Calculated properties

At the HSE level, A15 V3Ir (space group Pm-3n) (remark: without LO-TO splitting) shows an ω_max(Γ) of 332 cm-1.
According to SevenNet-0 (machine-learned potential), MnNiO2 (manganese nickel oxide) (space group Cmmm, #65) (remark: without LO-TO splitting) has an ω_max(Γ) of 426 cm-1.
According to HISS, MnRhCoSi (manganese rhodium cobalt silicide) (space group F-43m, #216) (remark: without LO-TO splitting) has an ω_max(Γ) of 288 cm-1.
According to r²SCAN, ordered Sc0.25In0.25Al0.5N (space group P-4m2, #115) (P = 5 GPa) (remark: without LO-TO splitting) has an ω_max(Γ) of 780 cm-1.
According to PET-MAD-S 1.6 (machine-learned potential), RaCaSe2 (radium calcium selenide) (space group R-3m, #166) (remark: without LO-TO splitting) has an ω_max(Γ) of 216 cm-1.
According to r²SCAN, Ga2Sc2BN5 (space group Imm2, #44) (remark: without LO-TO splitting) has an ω_max(Γ) of 882 cm-1.
At the HSE level, Ru2Cu3 intermetallic (space group I4/mmm, #139) (remark: without LO-TO splitting) shows an ω_max(Γ) of 233 cm-1.
At the PET-OMAD-S (machine-learned potential) level, Sc3Ir2In intermetallic (space group P4/mmm, #123) (remark: without LO-TO splitting) shows an ω_max(Γ) of 296 cm-1.
According to GGA-PBEsol, TaTi3C2Si2 (space group Pmm2) (remark: without LO-TO splitting) has an ω_max(Γ) of 702 cm-1.
According to HSE, ordered Mg0.5Cd0.25Hg0.25Te (space group I-4, #82) (remark: without LO-TO splitting) has an ω_max(Γ) of 255 cm-1.
According to r²SCAN+D3(BJ), ordered MoSSe0.5Te0.5 (space group Cm, #8) (+1% equibiaxial strain in (100)) (remark: without LO-TO splitting) has an ω_max(Γ) of 427 cm-1.
At the EAM (force field) level, Ti3MoCuNi intermetallic (space group I4/mmm, #139) (+2% equibiaxial strain in (110), other strain components zero) (remark: without LO-TO splitting) shows an ω_max(Γ) of 268 cm-1.
According to PET-MAD-S 1.6 (machine-learned potential), La3SbBiAs (space group C2/c, #15) (P = 1.5 GPa) (remark: without LO-TO splitting) has an ω_max(Γ) of 145 cm-1.
At the rVV10 level, orthorhombic Sb2S3 (remark: without LO-TO splitting) shows an ω_max(Γ) of 313 cm-1.
At the r²SCAN+D3(BJ) level, vacancy-ordered double perovskite Rb2SnCl6 (space group Fm-3m) (+2% uniaxial strain along [001]) (remark: without LO-TO splitting) shows an ω_max(Γ) of 313 cm-1. Experimentally, unstrained Rb2SnCl6 (Fm-3m) has a highest zone-centre phonon of 318.2 cm⁻¹ (single crystal, 295 K, Raman).
At the GGA-PBEsol level, beta-Si3N4 (space group P63/m) (remark: without LO-TO splitting) shows an ω_max(Γ) of 1040 cm-1. When it is measured, the highest zone-centre phonon is 1047 cm⁻¹ (Raman).
At the GGA-PBEsol level, ScAgSSe (space group Cm) (-3% biaxial strain in the (010) plane, other dimensions held) (remark: without LO-TO splitting) shows an ω_max(Γ) of 324 cm-1.
According to r²SCAN+D3(BJ), AuGaTe2 (gold gallium telluride) (space group P1, #1) (-0.5% equibiaxial strain in (001)) (remark: without LO-TO splitting) has an ω_max(Γ) of 243 cm-1.
According to PET-OMat-S (machine-learned potential), ordered Cd0.75Hg0.25S0.5Se0.5 (space group R3m, #160) (strained +3.38% in shear between [0001] and [11-20]) (remark: without LO-TO splitting) has an ω_max(Γ) of 262 cm-1.
According to LDA, Tl2AsF5 (space group I4mm, #107) (remark: without LO-TO splitting) has an ω_max(Γ) of 602 cm-1.
At the BLYP level, TiAuZn2 intermetallic (space group P4/mmm, #123) (remark: without LO-TO splitting) shows an ω_max(Γ) of 224 cm-1.
According to GGA-PBEsol, Ta2Co (space group I4/mcm) (-2% biaxial strain in the (001) plane) (remark: without LO-TO splitting) has an ω_max(Γ) of 327 cm-1.
According to rVV10, ordered TiS1.25Te0.75 (space group P3m1, #156) (remark: without LO-TO splitting) has an ω_max(Γ) of 344 cm-1.
At the GGA-PBEsol level, L12 Mn3Ge (+2% equibiaxial strain in (001)) (remark: without LO-TO splitting) shows an ω_max(Γ) of 306 cm-1.
According to GGA-PBEsol, ordered BaS0.2Se0.8 (space group Immm, #71) (uniaxial [010] strain of +2.4%) (remark: without LO-TO splitting) has an ω_max(Γ) of 195 cm-1.
At the r²SCAN level, TiNb2Mn3 intermetallic (space group P4/mmm, #123) (remark: without LO-TO splitting) shows an ω_max(Γ) of 310 cm-1.
According to r²SCAN, Ta2Nb2AsN3 (space group Pmm2, #25) (+1.6% equibiaxial strain in (001)) (remark: without LO-TO splitting) has an ω_max(Γ) of 542 cm-1.
According to PET-OMat-S+D3(BJ) (machine-learned potential), La2H2ClI3 (space group P3m1, #156) (remark: without LO-TO splitting) has an ω_max(Γ) of 957 cm-1.
At the r²SCAN level, tetragonal BaWO4 (strained +3.6% in shear between [110] and [001]) (remark: without LO-TO splitting) shows an ω_max(Γ) of 938 cm-1. Measurements on unstrained BaWO4 (I41/a) find a highest zone-centre phonon of 925 cm⁻¹ (spontaneous Raman).
At the rVV10 level, AgF (silver fluoride) (space group I4/mmm, #139) (remark: without LO-TO splitting) shows an ω_max(Γ) of 242 cm-1.
According to vdW-DF3-opt2, Ni2AuZn intermetallic (space group Cmmm, #65) (remark: without LO-TO splitting) has an ω_max(Γ) of 261 cm-1.
According to SevenNet-l3i5 (machine-learned potential), La2B (space group R-3m) (remark: without LO-TO splitting) has an ω_max(Γ) of 225 cm-1.